First-principles data

PBE+D3(BJ) gives S (space group C2) (remark: doubtful) a cell volume per atom of 23.8 Å³ per atom. Experiment gives S (Fddd) a volume of 25.78 Å³/atom (diffraction). MACE-MPA-0 (machine-learned potential) predicts that L1₂-ordered AgPd3 has a cell volume per atom of 16.0 Å³ per atom. MACE-MPA-0+D3(BJ) (machine-learned potential) predicts that wurtzite AlP has a cell volume per atom of 20.2 Å³ per atom. r²SCAN gives In2AlGaS6 (space group R3) a cell volume per atom of 19.9 Å³ per atom. PET-OMat-S (machine-learned potential) predicts that HfTiO4 (space group C2/m) has a cell volume per atom of 13.5 Å³ per atom. SevenNet-0 (machine-learned potential) predicts that BiSb3Sn4O14 (space group R-3m) has a cell volume per atom of 13.7 Å³ per atom. PBE gives Co2NiAl3 (space group P-3m1) a cell volume per atom of 11.8 Å³ per atom. PBE predicts that Si2C (space group Imm2) has a cell volume per atom of 13.1 Å³ per atom.